First-principles data

Within r2SCAN+rVV10, cubic Co$_4$IrSc (F$\bar{4}$3m, #216) is found to have a magnetization M of 1.22 μB per atom.
Within rVV10, Cu2SiCl6 (R3) is found to have a VRH shear modulus G of 9.17 GPa, an isotropic Young's modulus in the Voigt–Reuss–Hill (VRH) scheme of 24.62 GPa, an elastic stiffness constant C$_{11}$ of 57.26 GPa, an elastic stiffness constant C$_{12}$ of 30.02 GPa and an elastic stiffness constant C$_{13}$ of 9.16 GPa.
triclinic ordered PtI$_{0.5}$Br$_{1.5}$ (P1, #1) (-2% biaxial strain in the (001) plane) was studied in PET-MAD-S 1.6 (machine-learned potential), where its V/N equals 29.8 A^3/atom.
Within EV93, CaGeF4 (Amm2) is found to have a hole effective mass (harmonic mean over directions) of 3.285 m₀.
Within HSE06+D3(BJ), trigonal HfSSe (P3m1, #156) is found to have a calculated smallest direct gap of 1.780 eV.
cubic cesium hafnium bromide was studied in r2SCAN, where its V/N equals 36.7 A^3/atom.
Within vdW-DF3-opt1, cubic Rh$_7$Ti (Fm$\bar{3}$m, #225) is found to have an electronic density of states near the Fermi level (within about 0.2 eV) of 0.873 states/eV per atom, a VRH shear modulus G of 158.8 GPa, an isotropic Young's modulus in the Voigt–Reuss–Hill (VRH) scheme of 398.7 GPa, an elastic stiffness constant C$_{11}$ of 424.6 GPa, an elastic stiffness constant C$_{12}$ of 195.7 GPa and an elastic stiffness constant C$_{44}$ of 197.7 GPa.
Within rVV10, trigonal Pt$_3$SnZrSe$_{10}$ (P3m1, #156) (at 3 GPa) is found to have a V/N of 22.3 A^3/atom.
Within LDA, rhombohedral InCu$_2$N (R$\bar{3}$m, #166) is found to have an electronic density of states near the Fermi level (within about 0.2 eV) of 0.505 states/eV per atom and a ⟨v$_F$⟩ of 5.663 10⁵ m/s.
Within HSE06, corundum vanadium sesquioxide (-1% biaxial strain in the (10-10) plane) (remark: doubtful) is found to have an E$_{strained}$ − E$_{unstrained}$ of 2.194 meV atom⁻¹ and an average of the two in-plane principal stresses (tension taken as positive) of -3.422 GPa.
Within PET-OMat-S (machine-learned potential), orthorhombic ZnCaBaTe$_3$ (Cmcm, #63) is found to have a formation enthalpy of -1.28 eV atom⁻¹.
When GeS2 (I-42d) is measured, the volume is 22.88 Å³/atom (diffraction). tetragonal GeS$_2$ (germanium disulfide) (P4$_1$2$_1$2, #92) was studied in r2SCAN+rVV10, where its V/N equals 23.1 A^3/atom.
Mg2Pb3S3Se2 (R-3m) was studied in HSE06, where its length of lattice vector a equals 4.054 angstrom, its lattice parameter c equals 50.65 angstrom, its density ρ equals 6.388 g cm⁻³, its average nearest-neighbour interatomic distance equals 2.820 angstrom, its shortest S–neighbor distance in the first coordination shell equals 2.712 angstrom and its maximum distance from S to its first-shell neighbors equals 2.977 angstrom.
cubic AlFe$_2$Mn (Fm$\bar{3}$m, #225) (on the lattice of MnFe2Ga) was studied in PBEsol+SOC, where its electronic density of states near the Fermi level (within about 0.2 eV) equals 1.761 states/eV per atom, its highest spin moment of any atom equals 1.868 μ_B and its largest single-atom μ$_{orb}$ (magnitude) equals 0.067 μ_B.
Within PBEsol, MgGa4 (I4/m) is found to have an intrinsic resistivity at 300 K of 13.2 micro-ohm cm.
Within PET-OMat-S (machine-learned potential), orthorhombic Al$_3$BP$_4$ (Amm2, #38) is found to have a formation enthalpy of -0.39 eV atom⁻¹.
monoclinic Al$_2$Cu$_2$SeS$_3$ (C2, #5) was studied in PBEsol, where its formation enthalpy equals -0.78 eV atom⁻¹.
tetragonal Al$_2$TeSe$_4$ (I4/m, #87) (-1% biaxial strain in the (001) plane) was studied in r2SCAN, where its length of lattice vector a equals 7.611 angstrom, its lattice parameter c equals 6.384 angstrom, its density ρ equals 4.467 g cm⁻³, its average nearest-neighbour interatomic distance equals 2.472 angstrom, its shortest Te–neighbor distance in the first coordination shell equals 2.836 angstrom and its maximum distance from Te to its first-shell neighbors equals 2.836 angstrom.
Within rMS-RPBEl, tetragonal In$_3$Hf$_2$La (P4/mmm, #123) is found to have a calculated electronic band gap of 0.00 eV.
Within r2SCAN+SOC, orthorhombic RuTiCN (Pmm2, #25) is found to have a formation enthalpy of -0.26 eV atom⁻¹.
Within vdW-DF2, tetragonal CoHfSrAs$_2$ (I$\bar{4}$m2, #119) is found to have a formation enthalpy of -0.74 eV atom⁻¹.
Experiment gives SnCo2Sc (Fm-3m) at ambient pressure a = 6.19 Å (298 K). Within r2SCAN, L21 SnCo$_2$Sc (at 5 GPa) is found to have a length of lattice vector a of 6.111 angstrom, a density ρ of 8.194 g cm⁻³, an average nearest-neighbour interatomic distance of 2.646 angstrom, a shortest Sc–neighbor distance in the first coordination shell of 2.646 angstrom, a maximum distance from Sc to its first-shell neighbors of 2.646 angstrom and a ΔV/V$_0$ of -3.241 %.
orthorhombic CoSr$_2$O$_3$ (Immm, #71) was studied in CHGNet 0.3.0 (machine-learned potential) (remark: without LO-TO splitting), where its maximum zone-center phonon frequency (no LO-TO splitting) equals 397 cm-1.
Within r2SCAN+rVV10, trigonal Pt$_4$SnS$_3$Se$_7$ (P3m1, #156) is found to have a formation enthalpy of -0.45 eV atom⁻¹.